DFT results

- C15 TaV2 [Fd-3m]: LDA V/N 14.2 Å³ per atom; vs experiment: volume = 15.29 Å³/atom (diffraction)
- HgInPTe [R3m]: WC V/N 29.5 Å³ per atom
- B3GaSb4 [P3m1]: PBEsol V/N 20.1 Å³ per atom
- ScIn3Se6 [R3m]: rVV10 V/N 26.2 Å³ per atom
- HfNb3PdIn [P1]: HSE06 V/N 18.3 Å³ per atom
- rock-salt MgSe [Fm-3m], -3% [111] uniaxial strain: HSE06 V/N 20.0 Å³ per atom
- Al2SnSe [I-42d]: r2SCAN V/N 26.9 Å³ per atom
- In5AlP4As2 [P3m1]: r2SCAN+D4 V/N 25.5 Å³ per atom
- HfPtNiIn [F-43m]: SOGGA V/N 16.2 Å³ per atom
- CoIr3 [P4/mmm]: PBEsol V/N 13.2 Å³ per atom
- Na3ZnF6 [C2/m]: PET-MAD-S 1.6 (machine-learned potential) V/N 12.5 Å³ per atom
- MnCo2Sn3 [Cmmm], -1% biaxial strain parallel to (100): r2SCAN V/N 17.5 Å³ per atom
- TaNbMo10 [C2/m]: PBEsol V/N 15.7 Å³ per atom
- Cd2HgZnS4 [P3m1]: PET-MAD-S 1.6+D3(BJ) (machine-learned potential) V/N 23.7 Å³ per atom
- In3GaAlAs5 [Cm]: HSE06 V/N 26.1 Å³ per atom
- Y4Sc2C3 [C2/m]: HSE06 V/N 21.3 Å³ per atom
- Al4Te2SeS [R3m]: HSE06+D3 V/N 27.4 Å³ per atom
- GaSnSb [P-3m1], -1.5% uniaxial strain along [1-100]: r2SCAN V/N 31.1 Å³ per atom
- alpha-ThSi2-type LaGe2 [I4_1/amd], +1% [001] uniaxial strain: PET-MAD-S 1.6 (machine-learned potential) V/N 23.6 Å³ per atom
- Ga4N3As [P3m1], +1.5% [1-100] uniaxial strain: r2SCAN V/N 13.9 Å³ per atom
- MgIn2Se4 [I-42m]: r2SCAN V/N 28.7 Å³ per atom
- SrPtTeO6 [P312], -4.5% biaxial strain in the (0001) plane: r2SCAN+D3(BJ) V/N 13.5 Å³ per atom
- NbTi2Mo5 [I4/mmm]: r2SCAN V/N 15.9 Å³ per atom
- SrMgCd2Zn2 [P-3m1]: r2SCAN+rVV10 V/N 22.9 Å³ per atom